ThSb, (110)-oriented film, approximately 11 Å thick / hybrid DFT (HSE06) / calculated band gap 0.00 eV
tetragonal UAsS (space group P4/nmm) / hybrid DFT (HSE06) / calculated band gap 0.00 eV; vs experimental value: band gap 0 eV (a metal, no gap)
IrPt3Sb8 (space group R-3) / DFT (PBEsol) / calculated band gap 0.00 eV
orthorhombic HfB(0 0 1) slab (space group Cmcm), 11.2 Å thick / hybrid DFT (HSE06) / calculated band gap 0.00 eV; vs experimental value: bulk HfB (phase not stated): band gap 0 eV (a metal, no gap)
tetragonal Pb4GeTe5(1 1 0) slab (space group I4), 7.1 Å thick / rev-vdW-DF2 / calculated band gap 1.16 eV
triclinic Y3CuO6(1 1 0) slab (space group P-1), 5.8 Å thick / DFT (PBEsol) / calculated band gap 0.91 eV
tetragonal ZrNi2Si2(1 0 0) slab (space group I4/mmm), 9.3 Å thick / DFT (r2SCAN) / calculated band gap 0.00 eV
Sr2NiPt3Ge4 (space group P-4m2) / hybrid DFT (HSE06) / calculated band gap 0.00 eV